| compound | space group | case | method | result | experiment |
|---|---|---|---|---|---|
| beta-bismuth niobate | - | - | HSE06 | calculated smallest direct gap 3.83 eV | optical gap 3.36 eV (at an unstated temperature, by diffuse reflectance, on a polycrystal) |
| Li2CdGeO4 | Pc | - | SCAN | crystal density 4.63 g/cm^3 | - |
| HfSiS4 | C2/m | - | r2SCAN | bulk modulus 20 GPa | - |
| TmPt4In | F-43m | compare: mixture | BEEF-vdW | formation energy calculated with the BEEF-vdW functional -0.762 eV/atom; BEEF-vdW ensemble standard deviation of the formation energy 0.083 eV/atom; spread in the energy relative to the mixture of competing phases 74 meV atom⁻¹; fraction of the ensemble in which it is lower in energy than the mixture of competing phases 6 % | - |
| LiSr2Mg2AlN4 | P21/m | - | PBEsol ΔSCF, scaled to measurement | estimated E_abs (Ce³⁺, lowest 4f→5d) 1.95 eV | - |
| MgScZrN3 | P3_112 | - | r2SCAN | bulk modulus 203 GPa | - |
| Pt2AuAl | P4/mbm | - | r2SCAN | formation energy -0.58 eV/atom | - |
| ordered NiTe1.5Se0.5 | P6_3mc | - | r2SCAN+rVV10 | net magnetization 0.00 Bohr magnetons per atom | - |
| Cr4GaB4 | Pmmn | - | r2SCAN | max. atomic moment 0.75 μ_B; saturation magnetization 0.00 T; absolute spin polarisation at the Fermi level 0.00 %; E(lowest non-FM order) − E(FM) -31 meV per magnetic atom | - |
| ScGaS3 | Cmc2_1 | - | HSE06 | calculated bandgap energy 2.65 eV | - |
| LiAsTeO6 | P321 | (10-10) surface | HSE06, with the vacuum from r2SCAN+rVV10 | E_vac − E_CBM (HSE06, most stable face) 6.16 eV | - |
| Tl2Ga2Se3S | C2/c | - | r2SCAN | electronic part of the relative permittivity at the r²SCAN level 6.82 | - |
| (H3O)Cd(HCl)I2Cl | C2/m | (001) surface | HSE06, as a correction to r2SCAN+rVV10 | ionisation potential at the HSE06 level 9.26 eV; E_vac − E_CBM (HSE06, most stable face) 5.84 eV | - |
| CaMg3Te4 | R-3m | - | r2SCAN | crystal density 4.65 g/cm^3; E_compound − E_competing phases 60 meV atom⁻¹; crystal binding energy relative to isolated atoms 3.25 eV/atom | - |
| InGaAs2 | Pna21 | - | r2SCAN+rVV10 | crystal density 5.52 g/cm^3; E_compound − E_competing phases 16 meV atom⁻¹; crystal binding energy relative to isolated atoms 3.33 eV/atom | - |
| Ti7Nb2N9 | R-3m | V_N⁰ defect | r2SCAN | total magnetic moment difference (cell with one vacancy minus perfect cell) 0.00 μ_B | - |
| V4Pd2C3(0001) slab | R-3m | - | RPA, on RPBE's structures | CO adsorption energy (RPA) -0.63 eV | - |
| Na2AgAuO2(100) slab | Fmmm | - | r2SCAN | ionisation energy 3.86 eV | - |
| spinel MnRh2O4 | - | - | r2SCAN+U | crystal density 6.70 g/cm^3; E_compound − E_competing phases -15 meV atom⁻¹ | - |
| NaBiTeS | P4/nmm | - | r2SCAN+rVV10 | net magnetization 0.00 Bohr magnetons per atom | - |
| Cu2SO4 | Fddd | - | r2SCAN | bulk modulus 60 GPa | - |
| Ti4VN5 | P6_3/mmc | - | r2SCAN | bulk modulus 276 GPa | - |
| Cr3Ru2Ge2(001) slab | P4/mmm | - | r2SCAN | work function 5.00 eV | - |
| LiCa7Mg15GaO24 | P3m1 | - | PBE0 | formation energy -2.72 eV/atom | - |
| half-Heusler TiCoSn | - | - | r2SCAN | formation energy -0.28 eV/atom | - |
| Li3NiFeSc3O8 | R-3m | - | r2SCAN+U | net magnetization 0.12 Bohr magnetons per atom | - |
| germanium disulfide (GeS2) | P-4c2 | - | HSE06 | calculated smallest direct gap 2.69 eV | - |
| Th5Pd2Au | I4/mcm | - | r2SCAN | bulk modulus 89 GPa | - |
| HgMo7Si14N28 | P-6 | - | r2SCAN | mean atomic volume 13.9 Å³ per atom | - |
| La2WO6(102) slab | P2_12_12_1 | against: GaAs | band alignment (HSE06, as a correction to r2SCAN) | HSE06 barrier min(Φ_e, Φ_h) for injection from GaAs at the most stable surface 1.62 eV | - |
| GaAsO3 | P-1 | - | r2SCAN+rVV10 | elastic shear modulus 17 GPa; E 41 GPa | - |
| Cu4Si4As4SeS3 | Pm | non-spin-polarized | HSE06 | formation energy -0.35 eV/atom | - |